{"compound": "ilmenite TiNiO3", "system": "Fe(Ni) center, 12.5% Fe-doped", "method": "WC", "remark": "not the ground state", "net spin moment of the cell [μB]": 18, "largest spin moment on one atom [μB]": 3.749}
{"compound": "orthorhombic ordered Cd0.25Zn0.75O", "space_group": "Amm2", "measured": "Cd0.25Zn0.75O (alloy, P63mc): band gap = 2.46 eV (film, near-band-edge luminescence)", "method": "GGA-PBEsol", "calculated widest gap near the Fermi level [eV]": 0.281, "calculated gap between filled and empty levels [eV]": 0.281}
{"compound": "In2TeSe", "space_group": "Cm", "system": "sheet, 1 layer", "method": "PBE+D3(BJ)", "remark": "doubtful", "electron affinity [eV]": 4.13}
{"compound": "Sr2CaO3", "space_group": "P-3m1", "system": "neutral Ca vacancy, under -2.4% of biaxial strain in the (0001) plane ({111} on the underlying cubic axes), 24-atom cell", "method": "GGA-PBE", "mean outward shift of the defect site's first shell of neighbours [Å]": 0.192, "largest shift of a host atom [Å]": 0.193}